DFT results

* Hf2SnC MAX phase (P63/mmc): optB86b-vdW volume 17.2 Å³/atom
* Eu3Sb4S9 (Pnma): HSEsol spin moment of Eu 6.89 μB
* diamond-cubic Ge (Fd-3m): HSE06+D3 elastic constant C33 135 GPa, elastic constant C44 72.6 GPa, elastic constant C66 72.6 GPa; vs measured: C44 = 67.1 GPa (diamond structure)
* cubic FeS₂: revPBE spin moment of Fe 0.00 μB
* chalcopyrite ZnSnAs₂ (#122): DFT (PBE) lattice constant a 5.938 Å, lattice constant c 11.919 Å; vs measured: a = 5.851, c = 11.704 Å (chalcopyrite, 298 K)
* AgAlTe₂ (#122): hybrid DFT (HSE06) volume 30.8 Å³/atom; vs measured: volume = 29.31 Å³/atom (diffraction)
* C15 LaRh₂ (#227): optB86b-vdW volume 18.5 Å³/atom; vs measured: volume = 18.63 Å³/atom (diffraction)
* α-Cd₃As₂ (#142): revPBE+D3 volume 24.9 Å³/atom; vs measured: volume = 25.36 Å³/atom (100 K, diffraction)
* α-SnSe (Pnma): DFT (PBE) calculated least direct gap 0.88 eV; vs measured: smallest direct gap = 1.06 eV (orthorhombic layered, single crystal, 300 K, spectroscopic ellipsometry)
* 2-MnP₄: BEEF-vdW volume 14.7 Å³/atom; vs measured: volume = 14.61 Å³/atom (diffraction)
* Hg₃Se₂Br₂ (#12): HSE06+D3 energy of formation -0.44 eV/atom
* NiSO₄ (#63): DFT (PBEsol) (remark: in its own antiferromagnetic order) net moment 0.00 μB/atom
* Cs₃Cu₂I₅ (#62): r2SCAN-L energy of formation -1.12 eV/atom
* cubic pyrochlore Cd₂Re₂O₇: PBE+D3 energy of formation -1.36 eV/atom
* Nd₃Ni₁₃B₂ (#191): optB88-vdW (remark: 4f moments left out) spin moment of Ni 0.24 μB
* V2CAs (P63/mmc): vdW-DF-cx energy of formation -0.64 eV/atom
* ZnCr₂O₄ (#227): r2SCANh isotropic shear modulus 82.3 GPa, isotropic Young's modulus 218 GPa, isotropic Poisson's ratio 0.324, elastic constant C11 291 GPa, elastic constant C12 164 GPa, elastic constant C13 164 GPa
* Cs₂CuNbSe₄ (#70): DFT (PBE) volume 35.7 Å³/atom; vs measured: volume = 33.39 Å³/atom (293 K, diffraction)
* IrGe (#62): DFT (r2SCAN) cohesive energy 5.82 eV per atom
* cubic Laves phase YAl₂: r2SCAN+rVV10 isotropic shear modulus 69.7 GPa, isotropic Young's modulus 165 GPa, isotropic Poisson's ratio 0.183, elastic constant C11 192 GPa, elastic constant C12 34.0 GPa, elastic constant C13 34.0 GPa; vs measured: C11 = 171 GPa
* AgAsSe₂ (#166), geometry optimized with r2SCAN: TASK calculated band gap 0.37 eV; vs measured: AgAsSe2 (rocksalt (B1), Fm-3m): band gap = 0.9 eV
* BaGa₂Ge₂O₈ (#14): r2SCAN+D4 static permittivity 7.1; vs measured: static permittivity = 7 (P21/a, ceramic, at ~13 GHz, 98% dense)
* Rb₂CO₃ (#14): BEEF-vdW, with its ensemble's spread energy of formation -1.78 eV/atom; vs measured: formation enthalpy = -273.22 kcal/mol (298 K)
* orthorhombic PbCl₂: optB86b-vdW volume 26.0 Å³/atom; vs measured: volume = 25.91 Å³/atom (diffraction)
* LiBaB9O15 (R-3c), on the r2SCAN structure: G0W0@HSE06 calculated least direct gap 9.46 eV
* YNiAl₂ (#63): B3LYP energy of formation -0.78 eV/atom
* calcite-type GaBO₃ (#167), geometry optimized with r2SCAN: r2SCANh calculated least direct gap 6.02 eV
* ferroelectric Sn₂P₂S₆: vdW-DF2 volume 26.6 Å³/atom; vs measured: volume = 22.86 Å³/atom (diffraction)
* Eu3S4 (I-43d): RPBE calculated band gap 0.00 eV; vs measured: optical gap = 1.7 eV (Th3P4 type, optical absorption edge)
* Tl₆SI₄ (#128): OFR2 energy of formation -0.61 eV/atom; vs measured: formation enthalpy = -595 kJ/mol (at 298 K, by electromotive force measurements)
* BaZnP₂O₇ (#2): HSE06+D3 calculated band gap 6.63 eV
* cubic perovskite CsCaCl₃ (#221), structure relaxed with r2SCAN+rVV10: DD-r2SCANH with spin-orbit coupling calculated least direct gap 9.00 eV